PBE gives Ge1 Sn1 (C2/m) a ΔHf of 0.14 eV/atom.
vdW-DF-cx predicts that Pt2PdNiGe4 (Pm) has a ΔHf of -0.38 eV/atom.
PBE predicts that BaCaHf2O6 (P4/mmm) has a ΔHf of -3.34 eV/atom.
r2SCAN predicts that C1 Fe1 S3 (R-3c) (remark: doubtful: it includes the strain energy of another functional's geometry) has a ΔHf of 0.06 eV/atom.
MACE-MPA-0 (machine-learned potential) predicts that Ir1 Ni3 Ti4 (P4/mmm) has a ΔHf of -0.49 eV/atom.
PBE predicts that Mo1 P4 Ta1 V2 (P-6m2) has a ΔHf of -0.81 eV/atom.
PBE gives Pb2 S1 Te1 (Imma) a ΔHf of -0.27 eV/atom.
PBE+D3 predicts that Al1 Mg6 N1 Zn2 (P4/mmm) (remark: doubtful: it includes the strain energy of another functional's geometry) has a ΔHf of 0.19 eV/atom.
LDA gives GaAlNP (R3m) a ΔHf of -0.54 eV/atom.
LDA predicts that HfV4N5 (Immm) (remark: doubtful: it includes the strain energy of another functional's geometry) has a ΔHf of -1.51 eV/atom.
TPSS predicts that scandium tantalate (ScTaO4) (Pc) (remark: doubtful: it includes the strain energy of another functional's geometry) has a ΔHf of -3.20 eV/atom.
r2SCAN+rVV10 gives Al2 B4 N5 P1 (Cm) a ΔHf of -0.78 eV/atom.
rev-vdW-DF2 gives C2 Ge2 Pb1 Si3 (Cmm2) (remark: doubtful: it includes the strain energy of another functional's geometry) a ΔHf of 0.45 eV/atom.
SevenNet-l3i5 (machine-learned potential) gives Mo1 Se4 W1 (P-6m2) (remark: doubtful: it includes the strain energy of another functional's geometry) a ΔHf of -0.60 eV/atom.
r2SCAN gives Co1 Mn1 Os1 Si1 (F-43m) a ΔHf of -0.37 eV/atom.
Measurements on Si3N4 (P63/m) find a formation enthalpy of -828 kJ/mol (powder, 298.15 K, fluorine combustion calorimetry). PBE+D3(BJ) predicts that β-silicon nitride (P6_3/m) (P63/m before relaxation) (remark: doubtful: it includes the strain energy of another functional's geometry) has a ΔHf of -1.21 eV/atom.
PBE gives Ti2CrN3 (C2/m) (remark: doubtful: it includes the strain energy of another functional's geometry) a ΔHf of -1.31 eV/atom.
PET-MAD-S 1.6 (machine-learned potential) gives Hf4 N5 Nb1 (I4/mmm) a ΔHf of -1.77 eV/atom.
PBE gives Co3 Pd1 (C2/m) (in the ferromagnetic phase) (remark: doubtful: it includes the strain energy of another functional's geometry) a ΔHf of 0.09 eV/atom.
vdW-DF-cx gives Ti2MoN3 (Immm) (remark: doubtful: it includes the strain energy of another functional's geometry) a ΔHf of -1.47 eV/atom.
PW91 predicts that Ge1 Si5 V1 W2 (I4mm) has a ΔHf of -0.27 eV/atom.
PBE gives NbTaW2Mo4 (R-3m) (remark: doubtful: it includes the strain energy of another functional's geometry) a ΔHf of -0.10 eV/atom.
rev-vdW-DF2 gives C4 Ge1 Si4 Sn1 (P3m1) a ΔHf of -0.07 eV/atom.
PBE+D3(BJ) gives S3 Se1 Sn2 (P3m1) a ΔHf of -0.24 eV/atom.